{"compound": "CoSb3", "space_group": "Im-3", "system": "on the r2SCAN structure", "method": "HISS", "calculated band gap [eV]": 0.88, "observed": "band gap = 0.23 eV (skutterudite)"}
{"compound": "RhGe", "space_group": "Pnma", "method": "r2SCAN-L", "formation energy [eV per atom]": -0.50, "observed": "formation enthalpy = -110 kJ/mol (by direct synthesis calorimetry)"}